Simulation summary

Formula	Space group	System	Method	Remark	Result	measured
intermetallic ZrCo3Al2	P4/mmm	-	PBEsol	without LO-TO splitting	highest-frequency Γ mode without LO–TO splitting 381 1/cm	-
intermetallic Nb3Pd2	I4/mmm	-	PET-OMat-S (machine-learned potential)	-	ΔHf -0.23 eV atom⁻¹	-
intermetallic Mg2Ga	P4/nmm	-	r2SCAN	-	calculated band gap 0.00 eV	-
AlAsO4	F-43m	-	r2SCAN	-	average electron effective mass 0.52 m₀	-
intermetallic CoCuAl4	R-3m	on the lattice of PtCuAl4	r2SCAN	-	calculated band gap 0.00 eV	-
intermetallic MgIrPtZn	F-43m	-	MACE-MPA-0 (machine-learned potential)	-	arithmetic mean of the Voigt and Reuss shear moduli 54.67 GPa; E_Hill 147.4 GPa; C11 189.2 GPa; C12 148.7 GPa; C44 103.5 GPa; Hill-averaged Poisson ratio 0.348	-
intermetallic LaAu2Ag2	I4/mmm	-	PBEsol+SOC	-	D(E) averaged from about 0.2 eV below to about 0.2 eV above EF 0.439 states/eV per atom	-
intermetallic MnAu4	I4/m	-	PET-OMat-S (machine-learned potential)	-	mean atomic volume 17.3 Å³/atom	-
Ag3Al5	Cmm2	-	r2SCAN	-	ΔHf 0.01 eV atom⁻¹	-
VPb2Br6 (vanadium lead bromide)	C2/m	-	r2SCAN	doubtful	average electron effective mass 0.76 m₀	-
intermetallic NbRuMo	P3m1	-	MS-PBEl	-	D(E) averaged from about 0.2 eV below to about 0.2 eV above EF 1.195 states/eV per atom; mean Fermi speed 3.860 10⁵ m/s	-
intermetallic HfTiMoNi	P4mm	on the lattice of HfTiMoPd	HSE06	-	D(E) averaged from about 0.2 eV below to about 0.2 eV above EF 0.600 states/eV per atom; mean Fermi speed 4.614 10⁵ m/s	-
intermetallic Ti6AgAu	Pm-3	-	r2SCAN	-	mass density 7.415 g/cc; average nearest-neighbor distance 2.613 Å; unit-cell edge length a 5.099 Å; mean bond length at the Au site for 12-fold coordination 2.847 Å; mean bond length at the Ag site for 12-fold coordination 2.854 Å	-
1T-SiTe2	-	+1.2% biaxial strain in the (0001) plane	r2SCAN+rVV10	-	unit-cell edge length a 3.830 Å; unit-cell edge length c 6.702 Å; mass density 5.525 g/cc; average nearest-neighbor distance 2.728 Å; min. Si–1NN distance 2.728 Å; maximum distance from Si to its first-shell neighbors 2.728 Å	unstrained SiTe2 (phase not stated): density 4.39 g/cm³
Ni5SiAs	P4/mmm	-	LAK	-	D(E) averaged from about 0.2 eV below to about 0.2 eV above EF 0.592 states/eV per atom	-
TiZrTa2Si2 (titanium zirconium tantalum silicide)	I4mm	-	N12	-	mean atomic volume 17.0 Å³/atom	-
MgSe2	R-3m	+3.6% biaxial strain in the (0001) plane	LDA	-	lowest optical phonon frequency at Γ (imaginary shown as negative) 76.21 1/cm	-
intermetallic MgPtIn	F-43m	-	SOGGA	without LO-TO splitting	highest-frequency Γ mode without LO–TO splitting 239 1/cm	-
CuAu-ordered InCuS2	-	-0.5% biaxial strain in the (001) plane	BEEF-vdW	without LO-TO splitting	highest-frequency Γ mode without LO–TO splitting 283 1/cm	unstrained InCuS2 (I-42d): highest zone-centre phonon 328 cm⁻¹ (infrared spectroscopy)
Ba5Ta4O15	P-3m1	+3% biaxial strain in the (0001) plane	PBEsol	-	lowest optical phonon frequency at Γ (imaginary shown as negative) 45.89 1/cm; one-third of the trace of the high-frequency dielectric tensor 4.816; long-wavelength index of refraction (isotropic average) 2.195; optical birefringence (extraordinary minus ordinary) -0.145	-
Al5As3Se3	Pmm2	-	SevenNet-l3i5 (machine-learned potential)	-	K0 43 GPa	-
PbGeP2	I-42d	-	PET-OMAD-S (machine-learned potential)	doubtful: the cell is unstable against strain in DFT	C11 104.3 GPa; C12 63.14 GPa; C13 37.66 GPa; C33 31.47 GPa; C44 12.12 GPa	-
Ta4NbMoC3	P3m1	-	PBEsol	-	arithmetic mean of the Voigt and Reuss shear moduli 142.1 GPa; E_Hill 362.1 GPa; C11 488.9 GPa; C12 160.0 GPa; C13 150.8 GPa; C33 501.7 GPa	-
RbGeSbBr6	P312	+1% uniaxial strain along [0001]	optB88-vdW	doubtful: it relaxed to a cell whose proportions differ from the given one's by over 8%	mean atomic volume 37.6 Å³/atom	-
CdI2-type NiO2	-	+1.6% uniaxial strain along [1-100]	LDA	doubtful: it relaxed to a cell whose proportions differ from the given one's by over 8%	strain energy 2.469 meV atom⁻¹; σ (uniaxial, tension positive) 5.434 GPa	-
CuBC4N4	P-43m	+1.2% biaxial strain in the (111) plane	PBEsol	without LO-TO splitting	highest-frequency Γ mode without LO–TO splitting 2262 1/cm	-
TiAgAu	I4mm	-	PBEsol	-	mean atomic volume 16.4 Å³/atom	-
intermetallic Pt4Pd6LiNi	I4/mmm	-	PBEsol	without LO-TO splitting	highest-frequency Γ mode without LO–TO splitting 449 1/cm	-
MgRb2Cl2Br2	I4/mmm	-	SCAN+rVV10	-	ΔHf -2.20 eV atom⁻¹	-
Cu3Zr3SiGe2	P-62m	-	PBEsol	-	D(E) averaged from about 0.2 eV below to about 0.2 eV above EF 0.529 states/eV per atom; arithmetic mean of the Voigt and Reuss shear moduli 83.57 GPa; E_Hill 211.0 GPa; C11 231.1 GPa; C12 95.21 GPa; C13 110.6 GPa	-
intermetallic Hg3Ag	Cmmm	-	r2SCAN	-	calculated band gap 0.00 eV	-
MgY3N (magnesium yttrium nitride)	Pm-3m	-3% biaxial strain in the (001) plane	LDA (VWN)	doubtful: the average over energy may be far from the value at the Fermi level itself, and can even change the other way	D(E) averaged from about 0.2 eV below to about 0.2 eV above EF 1.034 states/eV per atom	-